| formula | space group | system | method | remark | result | experiment |
|---|---|---|---|---|---|---|
| lanthanum oxyiodide | Imm2 | - | r2SCAN+rVV10 | - | computed least direct gap 3.62 eV | LaOI (P4/nmm): optical gap = 4.82 eV (powder, diffuse reflectance edge) |
| Zn$_2$PtSi | I$\bar{4}$2d | - | r2SCANh | - | computed band gap 0.00 eV | - |
| Os$_2$W$_2$N | R$\bar{3}$m | - | vdW-DF-cx | - | density 19.83 g/cm³; energy above competing phases 59 meV/atom; states at Fermi level 0.59 per eV per atom | - |
| BiLa$_3$SrSi$_3$O$_{13}$ | P2$_1$ | temperature: 300 | Boltzmann equation in PET-MAD, on a structure that the potential relaxed and DFT didn't | - | mean lattice thermal conductivity at 300 K by the Boltzmann equation in a learned potential 0.90 W/(m K); lattice thermal conductivity in its best direction at 300 K by the Boltzmann equation in a learned potential 0.95 W/(m K); lattice thermal conductivity in its worst direction at 300 K by the Boltzmann equation in a learned potential 0.82 W/(m K); ratio of the best direction's lattice thermal conductivity to the worst's at 300 K by the Boltzmann equation in a learned potential 1.17; mean lattice thermal conductivity with one isotope of each element at 300 K by the Boltzmann equation in a learned potential 0.91 W/(m K); mean width of the phonons, as a share of their frequency, at 300 K by the Boltzmann equation in a learned potential 5.45 % | - |
| Al$_5$Sb$_4$P | R3m | - | HSE06 hybrid DFT | - | computed band gap 0.95 eV | - |
| In2W3O12 | Pm | - | r2SCAN, of the electrons alone, at long wavelengths | - | birefringence 0.071; refractive index 1.598 | - |
| In$_3$Cd$_2$ | I$\bar{4}$3d | - | r2SCAN meta-GGA | - | density 6.88 g/cm³; cohesive energy 1.76 eV/atom; states at Fermi level 0.45 per eV per atom | - |
| TlKTe | Pnma | temperature: 300 | Boltzmann equation in r2SCAN+rVV10 | - | mean width of the phonons, as a share of their frequency, at 300 K by the Boltzmann equation in r2SCAN 11.28 % | - |
| V$_2$Al$_2$PtTe$_7$ | P3m1 | temperature: 300 | Boltzmann equation in r2SCAN+D4 | without scattering by spins | mean lattice thermal conductivity at 300 K by the Boltzmann equation in r2SCAN 12.04 W/(m K); lattice thermal conductivity in its worst direction at 300 K by the Boltzmann equation in r2SCAN 0.90 W/(m K); ratio of the lattice thermal conductivity in r2SCAN with dispersion forces at 300 K in the best direction to that in the worst 19.5 | - |
| BeCo$_2$B$_2$ | P4/mbm | - | r2SCAN meta-GGA | the magnetic order is undecided | largest atomic moment 0.87 μB; magnetisation 0.55 T; size of the spin polarisation at Fermi level 34 %; lead of parallel spins over the best other order 5 meV per magnetic atom | - |
| ZrBiYO$_4$Cl$_2$ | I4mm | - | r2SCAN+rVV10 | - | magnetic moment 0.00 μB/atom | - |
| Cu4Al4Si7P12Se4 | P1 | - | MPB, on r2SCAN with the gap of HSE06 | - | least pitch of two waveguides at 1310 nm 1021 nm | - |
| Cu$_3$CaO$_4$ | Pm$\bar{3}$n | - | r2SCAN+U | - | density 5.71 g/cm³; energy above competing phases -10 meV/atom | - |
| NiY$_5$Se$_4$ | I4/m | - | r2SCAN meta-GGA | - | density 5.69 g/cm³; energy above competing phases 33 meV/atom; cohesive energy 5.25 eV/atom; states at Fermi level 0.53 per eV per atom | - |
| BC$_2$P | Pna2$_1$ | - | r2SCAN meta-GGA | - | shear modulus 298 GPa; Young's modulus 661 GPa | - |
| Zn$_4$PdNi$_3$ | P4/mmm | - | r2SCAN meta-GGA | - | magnetic moment 0.00 μB/atom | - |
| Zn2BiSb3 | P41 | - | r2SCAN+rVV10 | - | volume 31.6 Å³/atom | - |
| Ag$_3$PdH | P4/mmm | - | r2SCAN meta-GGA | - | volume 13.9 Å³/atom | - |
| Al$_3$Ge$_{10}$P$_3$ | Pmm2 | (010) facet | r2SCAN+rVV10 | may be polar | surface energy 1.11 J/m2 | - |
| IrMgSbS$_3$ | P2$_1$ | - | r2SCAN+rVV10 | - | density 6.37 g/cm³; energy above competing phases 222 meV/atom; cohesive energy 4.26 eV/atom | - |
| Sn$_2$ZrO$_6$ | P4$_2$/mnm | - | DFT (PBEsol) | - | computed least direct gap 2.43 eV | - |
| Sc$_2$BSe | P6$_3$/mmc | - | DFT (PBEsol) | - | density 4.38 g/cm³; energy above competing phases 263 meV/atom; states at Fermi level 0.53 per eV per atom | - |
| GaSb$_3$O$_6$ | P2$_1$/c | (010) facet | r2SCAN+rVV10 | - | surface energy 0.44 J/m2 | - |
| aluminum arsenide | Pbam | - | r2SCAN+rVV10 | - | shear modulus 38 GPa; Young's modulus 97 GPa | AlAs (F-43m): shear modulus = 42.4 GPa, Young's modulus = 116 GPa |